Computed values

HSE06@PBE run on β-MgCl2, two-dimensional (2D) nanosheet, 2-layer slab finished: theoretical direct gap E_g,dir = 7.332 eV; vs experiment: bulk MgCl2 (R-3m): band gap 9.2 eV
DFT (PBE) run on InAs [Pa-3], (0 0 1) facet, film thickness 11.3 Å finished: theoretical direct gap E_g,dir = 0.340 eV; vs experiment: bulk InAs (sphalerite, F-43m): band gap 0.36 eV (at Γ)
PBEsol+D3(BJ) run on MgZn3O4 [P3m1] finished: theoretical direct gap E_g,dir = 1.089 eV; vs experiment: Mg0.25Zn0.75O (alloy, wurtzite, P63mc): band gap 3.8 eV (film, 300 K, optical absorption)
HSE06@PBE run on HfSiO4 [I41/amd], (110) surface, 4.7 Å film finished: theoretical direct gap E_g,dir = 5.659 eV
DFT (PBEsol) run on Mg2Na2SbAs [Pmma], (1 1 0) facet, film thickness 4.5 Å finished: theoretical direct gap E_g,dir = 1.001 eV
LAK run on Sb2Te3 [R-3m], two-dimensional (2D) nanosheet, 2-layer slab finished: theoretical direct gap E_g,dir = 0.419 eV
DFT (PBE) run on AlScN2 [I41/amd], (0 0 1) facet, film thickness 4.2 Å finished: theoretical direct gap E_g,dir = 1.183 eV
PW91 run on ZrO2 [P42/nmc], (100) surface, 3.6 Å film finished: theoretical direct gap E_g,dir = 3.635 eV; vs experiment: ZrO2 (tetragonal, P42/nmc): smallest direct gap 5.87 eV (film, nanostructure, 5 nm layers in Al2O3 nanolaminate, Al2O3 absorption subtracted, optical transmission and reflection)
HSE06@PBE run on Zr2Hf3S10 [C2/m] finished: theoretical direct gap E_g,dir = 2.017 eV
HSE06@PBE run on rutile GeO2 [P42/mnm], (101) surface, 12.1 Å film finished: theoretical direct gap E_g,dir = 3.633 eV; vs experiment: bulk GeO2 (rutile, P42/mnm): band gap 4.68 eV (10 K, optical absorption)
HSE03 run on GaIn2As2Sb [Imm2], (0 1 0) facet, film thickness 6.5 Å finished: theoretical direct gap E_g,dir = 1.047 eV
PBE0@PBE run on beta-Ge3N4, (0001) facet, film thickness 7.8 Å finished: theoretical direct gap E_g,dir = 2.506 eV
DFT (PBE) run on InSc2N3 [I4/mmm], (1 1 0) facet, film thickness 4.5 Å finished: theoretical direct gap E_g,dir = 0.821 eV
PBE+D3(BJ) run on AlInB2Sb4 [Cm], (0 1 0) facet, film thickness 4.0 Å finished: theoretical direct gap E_g,dir = 1.043 eV
DFT (PBEsol) run on Li5NCl2 [R-3m], (11-20) surface, 3.6 Å film finished: theoretical direct gap E_g,dir = 1.115 eV
LDA (VWN) run on BiLiCl4 [C2/m], two-dimensional (2D) nanosheet, 3-layer slab finished: theoretical direct gap E_g,dir = 2.885 eV